crystal	symmetry	case	theory	remark	result	experiment
ReO3-type MoO$_{3}$	Pm$\bar{3}$m, cubic	-	PBE	without LO-TO splitting	highest phonon wavenumber at q = 0 (without LO–TO splitting) 518 1/cm	MoO3 (Pnma): highest zone-centre phonon 996 cm⁻¹ (298 K, b_u Mo-O stretch, infrared)
ordered Hf$_{0.5}$Ti$_{0.5}$O$_{2}$	Cm, monoclinic	+2% (010) biaxial strain	r2SCAN	-	mean atomic volume 13.5 Å^3/atom	-
CoNi3Al4	P4/mmm	at 6 GPa	LDA	-	calculated bandgap energy 0.00 eV	-
ordered WSe$_{1.25}$Te$_{0.75}$	P3m1, trigonal	-1.2% (0001) biaxial strain	PBE+D3(BJ)	-	mean atomic volume 21.0 Å^3/atom	-
WAs	I4$_{1}$md, tetragonal	-	MACE-MPA-0 (machine-learned potential)	-	heat of formation 0.16 eV atom⁻¹	-
CaCdCl$_{4}$	-	sheet, +1.5% in-plane uniaxial strain perpendicular to the shortest lattice vector	PBE	-	calculated bandgap energy 4.03 eV	-
As$_{2}$Se$_{3}$	R$\bar{3}$m, rhombohedral	-	LDA	-	mean atomic volume 22.6 Å^3/atom	As2Se3 (P21/c): volume 25.93 Å³/atom (diffraction)
HfTiSi$_{2}$O$_{8}$	Pmmm, orthorhombic	-3% (010) biaxial strain	r2SCAN	-	d$_{max}$ from Ti to its first coordination shell 2.037 Å; strain perpendicular to the (010) plane 1.083 %	-
defect chalcopyrite ZnGa2Se4	I-4	-2% biaxial strain in the (001) plane	r2SCAN	-	mean atomic volume 23.6 Å^3/atom	-
La$_{4}$HfTi$_{3}$O$_{14}$	R$\bar{3}$m, rhombohedral	-3.6% (0001) biaxial strain	PBE	-	strain perpendicular to the (0001) plane 3.337 %	-
GaIn$_{6}$P$_{7}$	R3m, rhombohedral	-	MACE-MPA-0 (machine-learned potential)	-	VRH shear modulus G 29.21 GPa; Young's modulus (Voigt–Reuss–Hill average) 76.68 GPa; elastic constant C$_{11}$ 113.0 GPa; elastic constant C$_{12}$ 48.33 GPa; elastic constant C$_{13}$ 41.96 GPa; elastic constant C$_{33}$ 122.8 GPa	-
Mn$_{3}$PtRu$_{2}$Sb$_{3}$	P3m1, trigonal	-	PBEsol	-	density 9.365 g/cm3; average distance from each atom to its closest neighbor 2.587 Å; a 4.258 Å; c 10.47 Å; mean distance d$_{avg}$ of the 8 nearest atoms from the Ru site 2.593 Å	-
Lu2Mn12P7	Pm	-	PBE	-	mean atomic volume 12.6 Å^3/atom	-
Li2YInO4	I-4m2	-	PBEsol	-	mean atomic volume 11.6 Å^3/atom	-
InAlAsP	Pmm2	-	PET-OMat-S (machine-learned potential)	-	VRH shear modulus G 34.38 GPa; Young's modulus (Voigt–Reuss–Hill average) 87.33 GPa; Poisson's ratio (Hill) 0.270; hardness (Vickers, empirical estimate) 5.191 GPa; longitudinal wave speed c$_{L}$ in a polycrystal 5.133 km s⁻¹; aggregate shear-wave velocity V$_{S}$ 2.881 km s⁻¹	-
ZrS$_{2}$	-	sheet, biaxially strained in plane by +0.75%	r2SCAN	-	lowest Γ-point phonon frequency excluding acoustic modes (imaginary reported as negative) 155.6 1/cm	-